DFT results

| compound | space group | case | method | atomic volume [A^3/atom] | experiment |
|---|---|---|---|---|---|
| ordered CuS$_{0.5}$Te$_{0.5}$ | Cm | - | PBEsol | 20.1 | - |
| CdPbSSe | R3m | pressurized to 4 GPa | revPBE+D3(BJ) | 22.6 | - |
| Ge$_2$Bi$_2$STe$_4$ | Cm | - | PET-OMAD-S (machine-learned potential) | 29.9 | - |
| MoY$_2$N$_2$O$_2$ | P-6m2 | - | PBEsol | 13.3 | - |
| ilmenite-type MgSnO3 | R-3 | at 5 GPa | rigid-ion Morse (force field) | 11.1 | - |
| orthorhombic tridymite (SiO$_2$) | C222$_1$ | - | LDA | 14.6 | volume = 15.08 Å³/atom (diffraction) |
| PtPd2Ni3Si3 | Pm | -2% biaxial strain in the (001) plane | MACE-MPA-0 (machine-learned potential) | 12.9 | - |
| RuHfSr$_2$O$_6$ | I4/m | - | MACE-MPA-0 (machine-learned potential) | 13.3 | - |